r2SCAN+rVV10 predicts that ε-triiron nitride has a density of states within about 0.2 eV of the Fermi level of 0.600 states/eV per atom, a spin polarisation near the Fermi level of -26.37 % and a largest spin moment on one atom of 2.489 μB. Experimentally, it has an ordered moment of 2 μB (powder, for Fe, SQUID magnetometry).

BLYP+D3(BJ) predicts that ordered K₀.₅Na₀.₅H (P4/mmm, #123) has a calculated band gap of 2.7 eV.

DFT-LDA gives ordered Cd₁.₅Mg₀.₅CuO₃ (P31m, #157) a density of states within about 0.4 eV of the Fermi level of 0.572 states/eV per atom, a spin polarisation near the Fermi level of -38.42 % and a largest spin moment on one atom of 0.520 μB.

r²SCAN gives strontium scandium rhenium oxide (Sr₂ScReO₆) (Fm3̄m, #225) (biaxial ε∥ = +0.75%, (001) plane) a density of states within about 0.2 eV of the Fermi level of 0.285 states/eV per atom.

DFT-LDA gives ordered Zn₀.₅Cd₀.₅SnO₃ (R3, #146) a volume of 12 Å³ per atom.

GGA-PBEsol predicts that the La-Ag compound LaAg₂ (Imma, #74) (biaxial ε∥ = +2%, (010) plane) has a lattice constant a of 4.888 Å, a lattice constant b of 6.957 Å, a lattice constant c of 8.294 Å, a density of 8.352 g/cm³, a mean distance to the nearest neighbour of 2.940 Å and a shortest distance from La to its first shell of neighbours of 3.208 Å.

r²SCAN predicts that Zr₂Si₃C₃Sn₂ (R3m, #160) has a volume of 17 Å³ per atom.

HSEsol gives lanthanum iron aluminum oxide (La₂FeAlO₆) (R3̄, #148) (remark: doubtful: the run may have ended in a false, metastable or unconverged electronic or spin state) a net magnetic moment of 0.1 μB per atom.

r²SCAN predicts that platinum magnesium cobalt oxide (Pt₂MgCoO₄) (P2/m, #10) (remark: doubtful: the average over energy may be far from the value at the Fermi level itself, and can even change the other way) has a density of states within about 0.2 eV of the Fermi level of 0.475 states/eV per atom.

PBE+D3(BJ) predicts that a two-dimensional (2D) nanosheet of ordered HfS₀.₅Se₁.₅ (in the unit cell of Pt₂SSe₃) has a calculated smallest direct gap of 0.470 eV.

GGA-PBEsol predicts that L10 NiPd ([100]–[001] shear strain: +3.6%) has a density of states within about 0.2 eV of the Fermi level of 1.637 states/eV per atom, a mean Fermi velocity of 2.817 10⁵ m/s, a spin polarisation near the Fermi level of -72.89 %, a largest spin moment on one atom of 0.778 μB, an energy relative to the unstrained cell of 6.256 meV/atom and a shear stress of 4.380 GPa.

r²SCAN predicts that Au2CuIn3Sn6 (Cm) (remark: doubtful: it includes the strain energy of another functional's geometry) has a formation energy of 0.0 eV per atom.

GGA-PBEsol gives Li2MnF6 (P-3m1) (-1% biaxial strain in the (0001) plane) a volume of 10 Å³ per atom. When unstrained Li2MnF6 (P-3m1) is measured, the volume is 10.44 Å³/atom (diffraction).

GGA-PBE predicts that ordered PtGe₀.₅Si₀.₅ (P4/mmm, #123) (pressurized to 8 GPa) has a volume of 15 Å³ per atom.

DFT-LDA gives zirconium chromium molybdenum nitride (ZrCr₂MoN₄) (P3m1, #156) (P3m1 ordering, 12% unlike pairs) (remark: not the ground state) a calculated band gap of 0.0 eV.

GLLB-SC gives scandium gallium aluminum oxide (ScGa₂AlO₆) (R3, #146) (+1.2% axial strain in the [0001] direction) a mean electron effective mass of 0.42 electron masses.

vdW-DF-C09 gives ordered Hf₀.₅Ti₀.₅N (Pmmn, #59) a formation energy of -2.2 eV per atom.

PBE+U predicts that niobium titanium oxide (NbTi₂O₆) (P3̄m1, #164) has a spin polarisation near the Fermi level of 99.00 % and a largest spin moment on one atom of 0.429 μB.

GGA-PBEsol gives Ag2CuAl (P3m1) a lattice constant a of 2.830 Å, a lattice constant c of 8.670 Å, a density of 8.457 g/cm³, a mean distance to the nearest neighbour of 2.620 Å, a shortest distance from Cu to its first shell of neighbours of 2.520 Å and a longest distance from Cu to its first shell of neighbours of 2.830 Å.

GFN1-xTB (tight binding) gives ordered Sn₀.₅Ge₀.₅ (P6₃/mmc, #194) (remark: doubtful: it relaxed to a cell whose proportions differ from the given one's by over 8%) a volume of 21 Å³ per atom.

GGA-PBEsol predicts that antiperovskite lithium oxide chloride (under biaxial strain of +2.25% in the (111) plane, other dimensions fixed) has a lowest optical phonon at the zone centre (negative if imaginary) of 125.2 cm⁻¹ and a mean electronic relative permittivity of 3.208.

GFN1-xTB (tight binding) predicts that ordered WS₁.₂₅Se₀.₇₅ (Pm, #6) has a mean electron effective mass of 0.59 electron masses.

DFT-LDA gives the Ta-Zn compound TaZn₃ (Pm3̄m, #221) a volume of 14 Å³ per atom.

GGA-PBEsol gives scandium indium aluminum oxide (ScInAl₂O₆) (R3, #146) a lowest optical phonon at the zone centre (negative if imaginary) of 169.5 cm⁻¹.

GGA-PBEsol predicts that lead ruthenium arsenide (PbRuAs₂) (R3m, #160) has a volume of 25 Å³ per atom.

GGA-PBE predicts that potassium copper arsenide (K₃Cu₃As₂) (R3̄m, #166) (biaxial ε∥ = -1.5%, (0001) plane) (remark: doubtful) has a mean electron effective mass of 0.37 electron masses.

GGA-PBE predicts that Sc6Lu2CN (Fm-3m) (remark: without LO-TO splitting) has a highest zone-center phonon frequency of 321 cm⁻¹.

SevenNet-l3i5 (machine-learned potential) gives TiHfCO (R3m, #160) a bulk modulus of 181 GPa.

r2SCAN+rVV10 predicts that ordered TiCl₁.₅I₁.₅ (Pm, #6) (remark: doubtful: the gap is so narrow that the bands may be crossed or inverted) has a calculated band gap of 0.1 eV.

GGA-PBEsol gives the Fe-Co-Pt compound Fe₄Co₃Pt (Im3̄m, #229) a volume of 12 Å³ per atom.

DFT-LDA predicts that WRh (P-6m2) has an elastic Debye temperature of 372.9 K.

GGA-PBEsol predicts that ordered InP₀.₆As₀.₄ (R3m, #160) has a volume of 27 Å³ per atom.